At the DFT (r2SCAN) level, Zr2CoPdSi2 [C2/m] shows a density of states within about 0.2 eV of the Fermi level of 0.497 states/eV per atom, a shear modulus (Hill average) of 105.0 GPa, a Young's modulus (Hill average) of 263.2 GPa, a Poisson's ratio (Hill average) of 0.253, a longitudinal speed of sound in a polycrystal of 6.650 km/s and a transverse speed of sound in a polycrystal of 3.823 km/s.
According to BLYP, orthorhombic YInTi2O7 [Imma, no. 74] has a calculated smallest direct gap of 1.487 eV.
According to MS1, Hf2RuPdP2 [P-4m2] has a volume of 17.5 Å³/atom.
At the DFT-PBEsol level, monoclinic WAlO4 [P2_1/c, no. 14] shows a volume of 10.1 Å³/atom. In experiments on WAlO4 (C2/m), the volume is 9.78 Å³/atom (diffraction).
According to hybrid DFT (HSE06), monoclinic In2AlPAs2 [Pm, no. 6] has a calculated smallest direct gap of 1.100 eV.
At the hybrid DFT (HSE06) level, Lu3As2Se [P-3m1] (on the lattice of Sc3As2Se) shows a calculated band gap of 0.00 eV.
According to DFT-PBEsol, rhombohedral ordered Sc0.2In0.4Al0.4N [R3m, no. 160] has a calculated smallest direct gap of 0.416 eV.
At the hybrid DFT (HSE06) level, monoclinic FeMnPtPd2Ni3 [Pm, no. 6] (remark: doubtful: the cell isn't fully relaxed) shows a net magnetic moment of 1.41 μB/atom.
At the SCAN level, monoclinic Cu4Al2InBS8 [C2, no. 5] (-1% biaxial strain in the (001) plane) shows a calculated smallest direct gap of 1.750 eV.
According to r²SCAN+D3(BJ), trigonal ordered SnS0.2Se1.6Te0.2 [P3m1, no. 156] has a density of 5.780 g/cm³, a mean distance to the nearest neighbour of 2.715 Å, a lattice constant a of 3.832 Å, a lattice constant c of 31.29 Å and a mean distance from the Sn site to its 6 nearest neighbours of 2.724 Å.
According to HSE12s+SOC, Pb2HfNbO6 [I4mm] has a calculated band gap of 0.00 eV.
According to evGW0@PBEsol, rhombohedral LiNCO [R-3, no. 148] has a calculated band gap of 8.62 eV.
At the PET-OMat-S (machine-learned potential) level, CaMgRh2Si2 [P-3m1] (remark: without LO-TO splitting) shows a highest zone-center phonon frequency of 356 cm-1.
At the PET-MAD-S 1.6 (machine-learned potential) level, tetragonal ordered Hf0.5Ti0.5Rh3 [P4/mmm, no. 123] shows a volume of 14.5 Å³/atom.
According to DFT (r2SCAN), cubic SrNbSe3 [Pm-3m, no. 221] has a formation energy of -1.26 eV/atom.
At the DFT (r2SCAN) level, monoclinic Ba2BiTaO6 (+3% biaxial strain in the (010) plane) shows a hole mass (harmonic mean over directions) of 0.425 m_e and a mean in-plane stress, positive in tension of 6.434 GPa.
At the DFT (r2SCAN) level, orthorhombic Sc6Ru3Pd2 [Immm, no. 71] shows a density of 6.584 g/cm³, a mean distance to the nearest neighbour of 2.766 Å, a lattice constant a of 4.574 Å, a lattice constant b of 6.350 Å, a lattice constant c of 13.65 Å and a mean distance from the Pd site to its 8 nearest neighbours of 2.804 Å.
At the HSE06+D3(BJ) level, trigonal NbW2S3Se3 [P3m1, no. 156] (remark: doubtful: it includes the strain energy of another functional's geometry) shows a formation energy of -0.87 eV/atom.
According to r²SCAN+rVV10, α-SnSe [Pnma, no. 62] has a calculated smallest direct gap of 1.148 eV. In the lab, it shows a smallest direct gap of 1.3 eV.
According to HSE12+SOC, tetragonal La12Sn3Al [P4/mmm, no. 123] has a density of states within about 0.4 eV of the Fermi level of 0.945 states/eV per atom.
According to DFT-PBEsol, rhombohedral Co5Cu3 [R-3m, no. 166] has a volume of 10.7 Å³/atom.
According to DFT-PBEsol, Sr4In5La [P4/mmm] has a bulk modulus of 35 GPa.
According to DFT (r2SCAN), Zr4Co3NiSi4 [Pm] has a volume of 14.7 Å³/atom.
At the BEEF-vdW level, orthorhombic TiNb2Mo3 [Cmmm, no. 65] shows a density of states within about 0.2 eV of the Fermi level of 1.100 states/eV per atom.
According to DFT-PBEsol, trigonal K2NiCoH6 [P-3m1, no. 164] has a transverse speed of sound in a polycrystal of 2.539 km/s and an elastic Debye temperature of 365.4 K.
According to HISS, Pb4Sn2Se5Te [P3m1] (+3.6% shear strain between [1-100] and [11-20]) has a calculated band gap of 0.19 eV.
According to PBEsol+DMFT, tetragonal HfFeBC [P4/nmm, no. 129] (remark: not the ground state) has a largest lasting moment of a d shell in the paramagnet of 0.784 μB, a largest instantaneous moment of a d shell of 1.869 μB and a mass enhancement of the quasiparticles of 2.025.
At the DD-RSH-CAM level, trigonal CaB2O3F2 [P31m, no. 157] (on the lattice of SrB2O3F2) shows a calculated smallest direct gap of 10.87 eV.
According to DFT (r2SCAN), trigonal Ta4V5 [P-3m1, no. 164] has an elastic constant C33 of 239.1 GPa, an elastic constant C44 of 54.23 GPa, a Poisson's ratio (Hill average) of 0.393, a longitudinal speed of sound in a polycrystal of 4.657 km/s, a transverse speed of sound in a polycrystal of 1.952 km/s and an elastic Debye temperature of 263.9 K.
According to hybrid DFT (HSE06), trigonal WMo2Se2Te4 [P3m1, no. 156] has a calculated band gap of 0.92 eV.
At the DFT-PBEsol level, cubic Ru2FeAl [Fm-3m, no. 225] (spins tetrahedral) shows a largest spin moment on one atom of 2.608 μB and a density of states within about 0.4 eV of the Fermi level of 0.841 states/eV per atom.
At the PET-OMat-S (machine-learned potential) level, tetragonal TaMnAl2 [P4/mmm, no. 123] shows a lowest optical phonon at the zone centre (negative if imaginary) of 123.3 cm⁻¹.